Simulation summary

When Ba3P4 [Fdd2, no. 43] is calculated with PET-OMAD-S+D3(BJ) (machine-learned potential), the volume per atom is 27.6 Å3/atom. In the lab, Ba3P4 (Fdd2) shows a volume of 29.74 Å³/atom (diffraction).
When gold (Au) is calculated with TPSS, the density of states within about 0.2 eV of the Fermi energy is 0.283 states/eV per atom, the mean carrier speed at the Fermi energy is 13.48 10⁵ m/s, the shear modulus (VRH average) is 26.80 GPa, the Young's modulus E in the Hill approximation is 76.53 GPa, the elastic stiffness constant C11 is 196.3 GPa and the elastic stiffness constant C12 is 167.7 GPa. In the lab, it shows a shear modulus of 28 GPa (fcc, 293 K), a Young's modulus of 80 GPa, a C11 of 186 GPa (fcc, single crystal, 298 K) and a C12 of 163.1 GPa (fcc, 300 K).
We ran PBE on defect chalcopyrite HgGa2Se4 [I-4] and found that its ΔHf is -0.52 eV per atom.
When MoReS2Se2 [P3m1] is calculated with PBE, the density of states within about 0.2 eV of the Fermi energy is 0.471 states/eV per atom.